Calculated properties

* monoclinic GePbS6Se2Zr2 in #8, pressurized to 3 GPa: PBEsol0 calculated VBM–CBM gap 1.48 eV
* orthorhombic GeHfO8Pb2 in #71: DSH calculated VBM–CBM gap 2.62 eV
* scheelite-type LuO4V in #88, sheared by +4.5% between the [100] and [001] axes: PBEsol+U calculated VBM–CBM gap 2.97 eV; vs experiment: unstrained LuO4V (I41/amd): band gap 3.8 eV (single crystal)
* orthorhombic LaNiRhY in #38: HSE06 calculated VBM–CBM gap 0.00 eV
* cubic NbRhSi in #216: M08-SO calculated VBM–CBM gap 3.54 eV
* tetragonal CuPd2Ta in #139: HISS+SOC calculated VBM–CBM gap 0.00 eV
* tetragonal HfRu2Sb2Zr in #115, ε_[110] = +1.2%, uniaxial: HSE06 calculated VBM–CBM gap 0.00 eV
* trigonal Cl6LiRbSn in #149, +1.6% (0001) biaxial strain: DD-r2SCANH calculated VBM–CBM gap 6.71 eV
* Mg2Cd2SSe3 in P3m1, +2% biaxial strain in the (11-20) plane: DD-r2SCANH calculated VBM–CBM gap 2.72 eV
* TiAgIn in F-43m: GW (G₀W₀@r2SCAN) (remark: doubtful: the gap is so narrow that the bands may be crossed or inverted) calculated VBM–CBM gap 0.12 eV
* monoclinic GaVZn2 in #12: HSE06 calculated VBM–CBM gap 0.00 eV
* tetragonal AlP in #136, (100) in-plane biaxial strain of +3%, no out-of-plane cell relaxation: HSE06 calculated VBM–CBM gap 2.37 eV; vs experiment: unstrained AlP (F-43m): band gap 2.45 eV (300 K)
* monoclinic CuSTeY in #8: r2SCAN calculated VBM–CBM gap 0.97 eV
* 1T-HfS2: QSGW calculated VBM–CBM gap 2.25 eV; vs experiment: band gap 2.06 eV (an indirect gap, at 20 K, by optical transmittance and thermoreflectance, on a single crystal)
* cubic Cr2MnTa in #216, -1.2% (111) biaxial strain: PBEsol calculated VBM–CBM gap 0.00 eV
* cubic Au2Mo in #227: HSEsol+SOC calculated VBM–CBM gap 0.00 eV
* monoclinic Al5CuNi2 in #6: HSE06 calculated VBM–CBM gap 0.00 eV
* wurtzite-derived Mg2N3P: MN12-SX calculated VBM–CBM gap 5.14 eV; vs experiment: band gap 5.0 eV (powder, diffuse reflectance)
* tetragonal GeS2 in #137: r2SCAN+D3(BJ) calculated VBM–CBM gap 1.57 eV; vs experiment: GeS2 (phase not stated): band gap 3.4 eV
* rhombohedral Cd2HgS4Zn in #160: PBEsol calculated VBM–CBM gap 0.53 eV
* tetragonal As4Be2SiSn in #82, +1.6% (110) biaxial strain: HSE06 calculated VBM–CBM gap 1.21 eV
* β-Sn, ε_[100] = +0.5%, uniaxial: HSE06 calculated VBM–CBM gap 0.00 eV; vs experiment: unstrained Sn (I41/amd): band gap 0 eV (a metal, no gap)
* orthorhombic CoIrNbRu in #47, -1.6% (001) biaxial strain: rMS-RPBEl calculated VBM–CBM gap 0.00 eV
* tetragonal Al2GaW in #139: LDA calculated VBM–CBM gap 0.00 eV